Simulation summary

r²SCAN gives trigonal ordered LiTaSe1.5S0.5 (#156) a volume per atom of 18 Å3/atom.
r²SCAN predicts that Zr2WRu3Si3 (Amm2) has a volume per atom of 15 Å3/atom.
rev-vdW-DF2 predicts that tetragonal niobium(V) fluoride (#85) (pressurized to 4.5 GPa) has a volume per atom of 12 Å3/atom. In the lab, NbF5 (C2/m) at ambient pressure shows a volume of 14.72 Å³/atom (diffraction).
optPBE-vdW predicts that Cd2STe (R3m) has a volume per atom of 31 Å3/atom.
BEEF-vdW predicts that NdAs2O4Cl (P4/mmm) has a volume per atom of 15 Å3/atom.
PBEsol predicts that Pb2SnHg2S5 (R3m) has a volume per atom of 23 Å3/atom.
r²SCAN gives trigonal Zr27O49 (#156) ((11-20) plane strained biaxially by +1.6%) a volume per atom of 12 Å3/atom.
optB88-vdW gives CSe2 (Pbcn) a volume per atom of 29 Å3/atom.
r²SCAN gives M'-type lutetium orthotantalate ((100) plane strained biaxially by -2%) a volume per atom of 12 Å3/atom. Measurements on unstrained LuTaO4 (P2/c) find a volume of 11.92 Å³/atom (diffraction).
PBEsol gives hexagonal PtNi15 (#187) a volume per atom of 11 Å3/atom.
PBEsol predicts that La4RuAg3 (Pmm2) has a volume per atom of 26 Å3/atom.
PET-OMat-S (machine-learned potential) gives triclinic ordered In2Si0.5Ge0.5S5 (#1) a volume per atom of 29 Å3/atom.